Computed values

CrAsTe [Pca21] was studied in DFT (PBEsol), where its bulk modulus equals 88 GPa.

Within vdW-DF3-opt2, the (10-10) surface of FeSc6Se2 [P-62m] (12.7 Å film) is found to have a work function of 3.4 eV.

Within DFT (PBEsol), Cu2GeSe3 [Cc] is found to have a formation energy of -0.2 eV per atom. As measured, it has a formation enthalpy of -173.9 kJ/mol (powder, 298 K, EMF with a solid Cu+ electrolyte).

Within r2SCAN+SOC, Nb2TiGe6 [C222] is found to have a theoretical band gap of 0.0 eV.

Within DFT (LDA), a neutral La monovacancy (V_La) (14-fold site) in Ga4YLa3 [P4/mmm] (32-atom cell, from the pure elements) (remark: doubtful: it includes the strain energy of another functional's geometry) is found to have a formation energy of 2.9 eV.

Within rev-vdW-DF2, an I-for-Te substitution (I_Te) (site 1 of 3) in TiHf2Te6 [P-3m1] (1 in 24) (remark: doubtful: it includes the strain energy of another functional's geometry) is found to have a substitution energy of -0.4 eV.

Within DFT (r2SCAN), an Al-for-In substitution (Al_In) in InCu3 [C2/m] (1 in 8) is found to have a density of states within about 0.4 eV of the Fermi level of 0.273 states/eV per atom.

Ga6PAs2Sb3 [Cm] was studied in HSE12s, where its theoretical band gap equals 0.7 eV.

The (0 0 1) surface of CdNaAs [Pnma] (12.0 Å film) was studied in DFT (LDA) (remark: doubtful: it includes the strain energy of another functional's geometry), where its surface energy equals 0.6 J/m².

The (11-20) surface of delta-Al3Ni2 [P-3m1] (8.0 Å film) was studied in DFT (PBEsol) (remark: doubtful), where its density of states within about 0.2 eV of the Fermi level equals 0.475 states/eV per atom.

The (1 0 0) surface of SnLaO [P4/nmm] (10.1 Å film) was studied in DFT (r2SCAN) (remark: doubtful), where its density of states within about 0.2 eV of the Fermi level equals 0.231 states/eV per atom.

The (110) surface of Nb4Mo [I4/m] (15.4 Å film) was studied in DFT (PBEsol), where its surface energy equals 2.7 J/m².

MgSc3In2 [P-3m1] was studied in DFT (r2SCAN), where its volume equals 22 Å³ per atom.

Within PET-MAD-S 1.6 (machine-learned potential), Ta4WMo [P4/mmm] is found to have a formation energy of -0.1 eV per atom.

Within hybrid DFT (HSE06), the (0 0 1) surface of Nb2Hf2C3 [C2/m] (5.3 Å film) is found to have a work function of 3.6 eV.

The (11-20) surface of delafossite AlCuO2 [R-3m] (10.0 Å film) was studied in hybrid DFT (HSE06), where its theoretical smallest direct gap equals 3.063 eV.

Within MS-PBEl, the (10-11) surface of 4H hexagonal Ag (11.4 Å film) (remark: doubtful: it includes the strain energy of another functional's geometry) is found to have a surface energy of 0.9 J/m². In the lab, Ag (Fm-3m) shows a mean surface energy of 1.14 J/m² (crystal-vapor).

A Re-for-Mo substitution (Re_Mo) (site 2 of 2) in alpha-MoNiO4 [C2/m] (1 in 4) was studied in LDA+U, where its net spin moment of the cell equals 7 μB and its largest spin moment on one atom equals 1.668 μB.

GaAu2La2 [P4/mbm] was studied in DFT (r2SCAN), where its density of states within about 0.4 eV of the Fermi level equals 0.666 states/eV per atom.

Within HLE17, PdPt3S8 [R-3m] is found to have a mean electron effective mass of 0.47 electron masses.

Within SevenNet-l3i5 (machine-learned potential), a Cl-for-O substitution (Cl_O) in IrKCs2O6 [Fm-3m] (1 in 24) is found to have a substitution energy of -2.3 eV.

Within r2SCAN+SOC, a neutral N monovacancy (V_N) in Zr5Si3N [P-31m] (54-atom cell, from the pure elements) (remark: doubtful: it includes the strain energy of another functional's geometry) is found to have a formation energy of 3.2 eV.

A neutral As monovacancy (V_As) (site 2 of 2) in Ti2As [P31m] (54-atom cell, As-rich) was studied in PET-OMAD-S (machine-learned potential), where its formation energy equals 3.7 eV.

Within DFT (PBEsol), InZn2Rh8Sc4Ge [C2/m] is found to have a longitudinal speed of sound in a polycrystal of 5.529 km/s, a transverse speed of sound in a polycrystal of 2.916 km/s and an elastic Debye temperature of 394.6 K.

Pt2PdTe6 [P-31m] was studied in DFT (LDA) (remark: doubtful: it includes the strain energy of another functional's geometry), where its formation energy equals -0.4 eV per atom.

Within HSE06+D3(BJ), a vanadium-for-Sn substitution in SnZr2HfSe8 [P-3m1] (1 in 4) (remark: doubtful: it includes the strain energy of another functional's geometry) is found to have a substitution energy of -0.5 eV.

A neutral Pt vacancy (4-fold site) in Y2Pt3PdGe4 [P-4m2] (30-atom cell) was studied in DFT (PBEsol), where its density of states within about 0.4 eV of the Fermi level equals 0.487 states/eV per atom.

Within DFT (PBEsol), Ga2AlN2As [Imm2] is found to have a density of states within about 0.2 eV of the Fermi level of 0.123 states/eV per atom, a shear modulus (Hill average) of 55.91 GPa, a Young's modulus (Hill average) of 146.6 GPa, a Poisson's ratio (Hill average) of 0.311, a Vickers hardness (empirical estimate) of 8.443 GPa and a longitudinal speed of sound in a polycrystal of 6.264 km/s.

A neutral H monovacancy (V_H) in PtSrH4 [Immm] (36-atom cell) was studied in HSE12s, where its theoretical widest gap near the Fermi level equals 1.377 eV, its theoretical gap between filled and empty levels equals 0.840 eV and its largest spin moment on one atom equals 0.343 μB.

Within DFT (LDA), neutral antisite In on the P sublattice (In_P) in In4PAs2Sb [P-42m] (32-atom cell, from the pure elements) (remark: doubtful: it includes the strain energy of another functional's geometry) is found to have a formation energy of 1.5 eV.

A neutral C interstitial in CaTaGe [P4/nmm] (24-atom cell, from the pure elements) was studied in SevenNet-0 (machine-learned potential), where its formation energy equals -0.5 eV.

Bi2MnMgS4Br2 [C2/m] was studied in BEEF-vdW (remark: not the ground state), where its largest spin moment on one atom equals 4.357 μB.